At the PBEsol on HSE06 bands + SOC level, SiC [P3m1] (-0.75% biaxial strain in the (0001) plane) shows a 300 K electron mobility averaged over x, y and z of 757.0 cm² V⁻¹ s⁻¹, an average electron mobility in the strained plane at 300 K of 611.8 cm² V⁻¹ s⁻¹, a 300 K electron mobility, perpendicular to the plane of strain of 1047 cm² V⁻¹ s⁻¹, a μh (300 K, directional average) of 116.6 cm² V⁻¹ s⁻¹, a mean mobility of holes parallel to the strained plane at 300 K of 173.9 cm² V⁻¹ s⁻¹ and an out-of-plane hole mobility at 300 K (normal to the strain plane) of 2.082 cm² V⁻¹ s⁻¹. As measured, unstrained SiC (6-layer polytype, P63mc) has a hole mobility of 90 cm²/(V s) (300 K, handbook's upper value for pure samples). As measured, unstrained SiC (hexagonal, P63mc) has an electron mobility of 0.04 m²/(V s).

According to PBEsol on HSE06 bands + SOC, wurtzite indium nitride (+3% biaxial strain in the (0001) plane) has a 300 K electron mobility averaged over x, y and z of 5277 cm² V⁻¹ s⁻¹, an average electron mobility in the strained plane at 300 K of 5823 cm² V⁻¹ s⁻¹, a 300 K electron mobility, perpendicular to the plane of strain of 4183 cm² V⁻¹ s⁻¹, a μh (300 K, directional average) of 83.63 cm² V⁻¹ s⁻¹, a mean mobility of holes parallel to the strained plane at 300 K of 49.01 cm² V⁻¹ s⁻¹ and an out-of-plane hole mobility at 300 K (normal to the strain plane) of 152.9 cm² V⁻¹ s⁻¹. In experiments on InN (wurtzite, P63mc), the electron mobility is 3200 cm²/(V s) (298 K, low doping). In experiments on unstrained InN (wurtzite, P63mc), the hole mobility is 30 cm²/(V s) (300 K).

At the PBEsol on HSE06 bands + SOC level, zinc-blende GaP [F-43m] (-3% biaxial strain in the (111) plane) shows a 300 K electron mobility averaged over x, y and z of 211.4 cm² V⁻¹ s⁻¹, an average electron mobility in the strained plane at 300 K of 149.8 cm² V⁻¹ s⁻¹, a 300 K electron mobility, perpendicular to the plane of strain of 334.7 cm² V⁻¹ s⁻¹, a μh (300 K, directional average) of 394.0 cm² V⁻¹ s⁻¹, a mean mobility of holes parallel to the strained plane at 300 K of 512.4 cm² V⁻¹ s⁻¹ and an out-of-plane hole mobility at 300 K (normal to the strain plane) of 157.3 cm² V⁻¹ s⁻¹. In experiments on unstrained GaP (F-43m), the electron mobility is 160 cm²/(V s) (low-field). In experiments on unstrained GaP (sphalerite, F-43m), the hole mobility is 150 cm²/(V s) (293 K).

At the PBEsol on HSE06 bands + SOC level, rhombohedral ZnSiN2 (zinc silicon nitride) [R3m] (+1.5% biaxial strain in the (0001) plane) shows a 300 K electron mobility averaged over x, y and z of 651.3 cm² V⁻¹ s⁻¹, an average electron mobility in the strained plane at 300 K of 771.1 cm² V⁻¹ s⁻¹, a 300 K electron mobility, perpendicular to the plane of strain of 411.8 cm² V⁻¹ s⁻¹, a μh (300 K, directional average) of 42.44 cm² V⁻¹ s⁻¹, a mean mobility of holes parallel to the strained plane at 300 K of 58.37 cm² V⁻¹ s⁻¹ and an out-of-plane hole mobility at 300 K (normal to the strain plane) of 10.58 cm² V⁻¹ s⁻¹.

At the PBEsol on HSE06 bands + SOC level, w-aluminum nitride (+0.75% uniaxial strain along [11-20]) shows a 300 K electron mobility averaged over x, y and z of 792.5 cm² V⁻¹ s⁻¹, a μe along the stress axis at 300 K of 927.2 cm² V⁻¹ s⁻¹, a mean transverse electron mobility (⊥ to the loading axis, 300 K) of 725.1 cm² V⁻¹ s⁻¹, a μh (300 K, directional average) of 71.27 cm² V⁻¹ s⁻¹, a hole mobility parallel to the applied stress at 300 K of 29.11 cm² V⁻¹ s⁻¹ and an average hole mobility perpendicular to the stress at 300 K of 92.34 cm² V⁻¹ s⁻¹. As measured, unstrained AlN (P63mc) has an electron mobility of 426 cm²/(V s) and a hole mobility of 14 cm²/(V s) (298 K).

According to PBEsol on HSE06 bands + SOC, B3 zinc oxide (-1% biaxial strain in the (111) plane) has a 300 K electron mobility averaged over x, y and z of 301.4 cm² V⁻¹ s⁻¹, an average electron mobility in the strained plane at 300 K of 293.9 cm² V⁻¹ s⁻¹ and a 300 K electron mobility, perpendicular to the plane of strain of 316.5 cm² V⁻¹ s⁻¹. In the lab, unstrained ZnO (zincite, P63mc) shows an electron mobility of 200 cm²/(V s) (lattice mobility).

At the PBEsol on HSE06 bands + SOC level, trigonal AlBN2 [P3m1] (-1.5% uniaxial strain along [1-100]) shows a 300 K electron mobility averaged over x, y and z of 137.7 cm² V⁻¹ s⁻¹, a μe along the stress axis at 300 K of 103.7 cm² V⁻¹ s⁻¹ and a mean transverse electron mobility (⊥ to the loading axis, 300 K) of 154.7 cm² V⁻¹ s⁻¹.

At the PBEsol on HSE06 bands + SOC level, NaCl-type magnesium telluride shows a 300 K electron mobility averaged over x, y and z of 223.5 cm² V⁻¹ s⁻¹ and a μh (300 K, directional average) of 37.34 cm² V⁻¹ s⁻¹.

According to PBEsol on HSE06 bands + SOC, trigonal GaBP2 [P3m1] has a 300 K electron mobility averaged over x, y and z of 472.9 cm² V⁻¹ s⁻¹, an electron mobility perpendicular to the c axis at 300 K of 467.1 cm² V⁻¹ s⁻¹, an electron mobility along the c axis at 300 K of 484.4 cm² V⁻¹ s⁻¹, a μh (300 K, directional average) of 633.0 cm² V⁻¹ s⁻¹, a μh (⊥ c, 300 K) of 754.9 cm² V⁻¹ s⁻¹ and a hole drift mobility μp (∥ c, T = 300 K) of 389.4 cm² V⁻¹ s⁻¹.

According to PBEsol on HSE06 bands + SOC, Mg2Si [Fm-3m] (-0.8% uniaxial strain along [111]) has a 300 K electron mobility averaged over x, y and z of 513.5 cm² V⁻¹ s⁻¹, a μe along the stress axis at 300 K of 411.9 cm² V⁻¹ s⁻¹, a mean transverse electron mobility (⊥ to the loading axis, 300 K) of 564.2 cm² V⁻¹ s⁻¹, a μh (300 K, directional average) of 185.1 cm² V⁻¹ s⁻¹, a hole mobility parallel to the applied stress at 300 K of 346.4 cm² V⁻¹ s⁻¹ and an average hole mobility perpendicular to the stress at 300 K of 104.5 cm² V⁻¹ s⁻¹. In experiments on unstrained Mg2Si (Fm-3m), the hole mobility is 65 cm²/(V s) (300 K, Hall mobility). In experiments on unstrained Mg2Si (antifluorite, Fm-3m), the electron mobility is 400 cm²/(V s).

According to PBEsol on HSE06 bands + SOC, CuAu-I Ga0.5Al0.5As (-1.2% uniaxial strain along [001]) has a 300 K electron mobility averaged over x, y and z of 1216 cm² V⁻¹ s⁻¹, a μe along the stress axis at 300 K of 1219 cm² V⁻¹ s⁻¹, a mean transverse electron mobility (⊥ to the loading axis, 300 K) of 1214 cm² V⁻¹ s⁻¹, a μh (300 K, directional average) of 249.6 cm² V⁻¹ s⁻¹, a hole mobility parallel to the applied stress at 300 K of 296.2 cm² V⁻¹ s⁻¹ and an average hole mobility perpendicular to the stress at 300 K of 226.3 cm² V⁻¹ s⁻¹.

At the PBEsol on HSE06 bands + SOC level, tetragonal B2AsSb [P-4m2] (+2.4% biaxial strain in the (001) plane) (remark: doubtful) shows a 300 K electron mobility averaged over x, y and z of 1166 cm² V⁻¹ s⁻¹, an average electron mobility in the strained plane at 300 K of 1631 cm² V⁻¹ s⁻¹ and a 300 K electron mobility, perpendicular to the plane of strain of 235.2 cm² V⁻¹ s⁻¹.

At the PBEsol on HSE06 bands + SOC level, NaCl-type barium selenide (-0.75% biaxial strain in the (001) plane) shows a 300 K electron mobility averaged over x, y and z of 42.61 cm² V⁻¹ s⁻¹, an average electron mobility in the strained plane at 300 K of 42.58 cm² V⁻¹ s⁻¹ and a 300 K electron mobility, perpendicular to the plane of strain of 42.68 cm² V⁻¹ s⁻¹.

According to PBEsol on HSE06 bands + SOC, zinc-blende aluminum phosphide (-2% biaxial strain in the (001) plane) has a 300 K electron mobility averaged over x, y and z of 606.3 cm² V⁻¹ s⁻¹, an average electron mobility in the strained plane at 300 K of 529.6 cm² V⁻¹ s⁻¹, a 300 K electron mobility, perpendicular to the plane of strain of 759.7 cm² V⁻¹ s⁻¹, a μh (300 K, directional average) of 161.1 cm² V⁻¹ s⁻¹, a mean mobility of holes parallel to the strained plane at 300 K of 169.9 cm² V⁻¹ s⁻¹ and an out-of-plane hole mobility at 300 K (normal to the strain plane) of 143.3 cm² V⁻¹ s⁻¹. In experiments on unstrained AlP (F-43m), the electron mobility is 80 cm²/(V s) (295 K, Hall mobility).

According to PBEsol on HSE06 bands + SOC, rhombohedral ordered ZnS0.5Te0.5 [R3m] (+2.25% biaxial strain in the (0001) plane) has a 300 K electron mobility averaged over x, y and z of 423.0 cm² V⁻¹ s⁻¹, an average electron mobility in the strained plane at 300 K of 409.2 cm² V⁻¹ s⁻¹, a 300 K electron mobility, perpendicular to the plane of strain of 450.6 cm² V⁻¹ s⁻¹, a μh (300 K, directional average) of 157.6 cm² V⁻¹ s⁻¹, a mean mobility of holes parallel to the strained plane at 300 K of 217.1 cm² V⁻¹ s⁻¹ and an out-of-plane hole mobility at 300 K (normal to the strain plane) of 38.48 cm² V⁻¹ s⁻¹.

At the PBEsol on HSE06 bands + SOC level, zinc-blende gallium antimonide [F-43m] (+1.2% biaxial strain in the (001) plane) shows a 300 K electron mobility averaged over x, y and z of 43970 cm² V⁻¹ s⁻¹, an average electron mobility in the strained plane at 300 K of 42220 cm² V⁻¹ s⁻¹, a 300 K electron mobility, perpendicular to the plane of strain of 47460 cm² V⁻¹ s⁻¹, a μh (300 K, directional average) of 1997 cm² V⁻¹ s⁻¹, a mean mobility of holes parallel to the strained plane at 300 K of 1408 cm² V⁻¹ s⁻¹ and an out-of-plane hole mobility at 300 K (normal to the strain plane) of 3176 cm² V⁻¹ s⁻¹. Experimentally, unstrained GaSb (F-43m) has an electron mobility of 5000 cm²/(V s) (295 K). Experimentally, unstrained GaSb (zincblende, F-43m) has a hole mobility of 1000 cm²/(V s).

According to PBEsol on HSE06 bands + SOC, ZnTe [F-43m] (+2% uniaxial strain along [111]) has a 300 K electron mobility averaged over x, y and z of 1384 cm² V⁻¹ s⁻¹, a μe along the stress axis at 300 K of 1432 cm² V⁻¹ s⁻¹, a mean transverse electron mobility (⊥ to the loading axis, 300 K) of 1361 cm² V⁻¹ s⁻¹, a μh (300 K, directional average) of 235.8 cm² V⁻¹ s⁻¹, a hole mobility parallel to the applied stress at 300 K of 103.6 cm² V⁻¹ s⁻¹ and an average hole mobility perpendicular to the stress at 300 K of 301.9 cm² V⁻¹ s⁻¹. In experiments on ZnTe (F-43m), the hole mobility is 0.01 m²/(V s) (300 K, p-type). In experiments on unstrained ZnTe (sphalerite, F-43m), the electron mobility is 340 cm²/(V s) (298 K).

At the PBEsol on HSE06 bands + SOC level, trigonal In2AlN3 [P-3m1] shows a 300 K electron mobility averaged over x, y and z of 1318 cm² V⁻¹ s⁻¹, an electron mobility perpendicular to the c axis at 300 K of 1271 cm² V⁻¹ s⁻¹, an electron mobility along the c axis at 300 K of 1411 cm² V⁻¹ s⁻¹, a μe along the stress axis at 300 K of 1411 cm² V⁻¹ s⁻¹, a mean transverse electron mobility (⊥ to the loading axis, 300 K) of 1271 cm² V⁻¹ s⁻¹ and a μh (300 K, directional average) of 71.07 cm² V⁻¹ s⁻¹.

According to PBEsol on HSE06 bands + SOC, tetragonal AlB2P3 [I-4m2] has a 300 K electron mobility averaged over x, y and z of 325.6 cm² V⁻¹ s⁻¹, an electron mobility perpendicular to the c axis at 300 K of 352.5 cm² V⁻¹ s⁻¹, an electron mobility along the c axis at 300 K of 271.8 cm² V⁻¹ s⁻¹, a μh (300 K, directional average) of 553.9 cm² V⁻¹ s⁻¹, a μh (⊥ c, 300 K) of 561.2 cm² V⁻¹ s⁻¹ and a hole drift mobility μp (∥ c, T = 300 K) of 539.2 cm² V⁻¹ s⁻¹.

At the PBEsol on HSE06 bands + SOC level, cubic BeTe (beryllium telluride) [F-43m] shows a 300 K electron mobility averaged over x, y and z of 460.0 cm² V⁻¹ s⁻¹ and a μh (300 K, directional average) of 626.9 cm² V⁻¹ s⁻¹. In experiments on it, the hole mobility is 20 cm²/(V s) (zincblende, 298 K).

At the PBEsol on HSE06 bands + SOC level, zinc-blende GaN [F-43m] shows a 300 K electron mobility averaged over x, y and z of 1855 cm² V⁻¹ s⁻¹ and a μh (300 K, directional average) of 87.45 cm² V⁻¹ s⁻¹. In experiments on it, the electron mobility is 760 cm²/(V s) (β, 300 K) and the hole mobility is 350 cm²/(V s) (zincblende, 300 K, p-type, acceptor concentration 1e13 cm-3).

At the PBEsol on HSE06 bands + SOC level, OsAl2 [I4/mmm] shows a 300 K electron mobility averaged over x, y and z of 107.2 cm² V⁻¹ s⁻¹, an electron mobility perpendicular to the c axis at 300 K of 99.10 cm² V⁻¹ s⁻¹, an electron mobility along the c axis at 300 K of 123.4 cm² V⁻¹ s⁻¹, an average electron mobility in the strained plane at 300 K of 111.2 cm² V⁻¹ s⁻¹ and a 300 K electron mobility, perpendicular to the plane of strain of 99.10 cm² V⁻¹ s⁻¹.

At the PBEsol on HSE06 bands + SOC level, rhombohedral ordered Mg0.5Zn0.5O [R3m] (+0.75% uniaxial strain along [11-20]) shows a 300 K electron mobility averaged over x, y and z of 204.5 cm² V⁻¹ s⁻¹, a μe along the stress axis at 300 K of 212.7 cm² V⁻¹ s⁻¹ and a mean transverse electron mobility (⊥ to the loading axis, 300 K) of 200.4 cm² V⁻¹ s⁻¹.

According to PBEsol on HSE06 bands + SOC, alpha-beryllium oxide has a 300 K electron mobility averaged over x, y and z of 457.4 cm² V⁻¹ s⁻¹, an electron mobility perpendicular to the c axis at 300 K of 458.6 cm² V⁻¹ s⁻¹ and an electron mobility along the c axis at 300 K of 454.9 cm² V⁻¹ s⁻¹.

According to PBEsol on HSE06 bands + SOC, tetragonal ordered AlP0.5As0.5 [P-4m2] (+3% biaxial strain in the (001) plane) (remark: doubtful) has a 300 K electron mobility averaged over x, y and z of 426.7 cm² V⁻¹ s⁻¹, an average electron mobility in the strained plane at 300 K of 526.2 cm² V⁻¹ s⁻¹, a 300 K electron mobility, perpendicular to the plane of strain of 227.8 cm² V⁻¹ s⁻¹, a μh (300 K, directional average) of 338.0 cm² V⁻¹ s⁻¹ and an out-of-plane hole mobility at 300 K (normal to the strain plane) of 492.6 cm² V⁻¹ s⁻¹.

According to PBEsol on HSE06 bands + SOC, trigonal InAl2N3 [P3m1] (+1.5% biaxial strain in the (0001) plane) has a 300 K electron mobility averaged over x, y and z of 911.9 cm² V⁻¹ s⁻¹, an average electron mobility in the strained plane at 300 K of 884.0 cm² V⁻¹ s⁻¹, a 300 K electron mobility, perpendicular to the plane of strain of 967.7 cm² V⁻¹ s⁻¹, a μh (300 K, directional average) of 28.10 cm² V⁻¹ s⁻¹, a mean mobility of holes parallel to the strained plane at 300 K of 41.66 cm² V⁻¹ s⁻¹ and an out-of-plane hole mobility at 300 K (normal to the strain plane) of 0.969 cm² V⁻¹ s⁻¹.

At the PBEsol on HSE06 bands + SOC level, zinc-blende aluminum arsenide [F-43m] (-1.5% uniaxial strain along [110]) shows a 300 K electron mobility averaged over x, y and z of 489.8 cm² V⁻¹ s⁻¹, a μe along the stress axis at 300 K of 422.3 cm² V⁻¹ s⁻¹, a mean transverse electron mobility (⊥ to the loading axis, 300 K) of 523.6 cm² V⁻¹ s⁻¹, a μh (300 K, directional average) of 323.4 cm² V⁻¹ s⁻¹, a hole mobility parallel to the applied stress at 300 K of 650.5 cm² V⁻¹ s⁻¹ and an average hole mobility perpendicular to the stress at 300 K of 159.9 cm² V⁻¹ s⁻¹. When unstrained AlAs (F-43m) is measured, the electron mobility is 294 cm²/(V s) (300 K, Hall mobility, relatively pure samples). When unstrained AlAs (zincblende, F-43m) is measured, the hole mobility is 100 cm²/(V s).

According to PBEsol on HSE06 bands + SOC, rhombohedral ordered Sc0.25Ga0.25Al0.5N [R3m] has a 300 K electron mobility averaged over x, y and z of 159.5 cm² V⁻¹ s⁻¹, an electron mobility perpendicular to the c axis at 300 K of 176.7 cm² V⁻¹ s⁻¹, an electron mobility along the c axis at 300 K of 125.3 cm² V⁻¹ s⁻¹, a μh (300 K, directional average) of 107.2 cm² V⁻¹ s⁻¹, a μh (⊥ c, 300 K) of 36.10 cm² V⁻¹ s⁻¹ and a hole drift mobility μp (∥ c, T = 300 K) of 249.5 cm² V⁻¹ s⁻¹.

According to PBEsol on HSE06 bands + SOC, trigonal Ga2AlN3 [P-3m1] has a 300 K electron mobility averaged over x, y and z of 616.3 cm² V⁻¹ s⁻¹, an electron mobility perpendicular to the c axis at 300 K of 602.9 cm² V⁻¹ s⁻¹, an electron mobility along the c axis at 300 K of 643.1 cm² V⁻¹ s⁻¹, a μh (300 K, directional average) of 55.73 cm² V⁻¹ s⁻¹, a μh (⊥ c, 300 K) of 52.00 cm² V⁻¹ s⁻¹ and a hole drift mobility μp (∥ c, T = 300 K) of 63.20 cm² V⁻¹ s⁻¹.

At the PBEsol on HSE06 bands + SOC level, rock-salt barium telluride [Fm-3m] shows a 300 K electron mobility averaged over x, y and z of 56.12 cm² V⁻¹ s⁻¹, a μe along the stress axis at 300 K of 56.12 cm² V⁻¹ s⁻¹, a mean transverse electron mobility (⊥ to the loading axis, 300 K) of 56.12 cm² V⁻¹ s⁻¹, a μh (300 K, directional average) of 39.41 cm² V⁻¹ s⁻¹, a hole mobility parallel to the applied stress at 300 K of 39.41 cm² V⁻¹ s⁻¹ and an average hole mobility perpendicular to the stress at 300 K of 39.41 cm² V⁻¹ s⁻¹.

At the PBEsol on HSE06 bands + SOC level, Al2AsSb [P-4m2] (+0.75% biaxial strain in the (001) plane) shows a 300 K electron mobility averaged over x, y and z of 1432 cm² V⁻¹ s⁻¹, an average electron mobility in the strained plane at 300 K of 1437 cm² V⁻¹ s⁻¹ and a 300 K electron mobility, perpendicular to the plane of strain of 1423 cm² V⁻¹ s⁻¹.

According to PBEsol on HSE06 bands + SOC, InAlN2 [R3m] (+1% biaxial strain in the (0001) plane) has a 300 K electron mobility averaged over x, y and z of 1281 cm² V⁻¹ s⁻¹, an average electron mobility in the strained plane at 300 K of 1238 cm² V⁻¹ s⁻¹, a 300 K electron mobility, perpendicular to the plane of strain of 1367 cm² V⁻¹ s⁻¹, a μh (300 K, directional average) of 53.01 cm² V⁻¹ s⁻¹, a mean mobility of holes parallel to the strained plane at 300 K of 72.05 cm² V⁻¹ s⁻¹ and an out-of-plane hole mobility at 300 K (normal to the strain plane) of 14.93 cm² V⁻¹ s⁻¹.